formula & symmetry & case & functional & computed band gap [eV] & expt. \\
\hline
ScTi5W2Zn4 & I4/mmm, no. 139 & - & r²SCAN+D3(BJ) & 0.00 & - \\
Au3In2Sn & R32, no. 155 & - & HSEsol+SOC & 0.00 & - \\
Tl2SBr3Cl3 & Fmm2, no. 42 & - & HSE06 hybrid DFT & 2.45 & - \\
ordered Ga0.75Al0.25N & P-43m, no. 215 & under biaxial strain of +1.6% in the (001) plane & revTPSS & 2.03 & Ga0.75Al0.25N (alloy, P63mc): band gap 3.95 eV (film, 106 nm, 300 K, spectroscopic ellipsometry) \\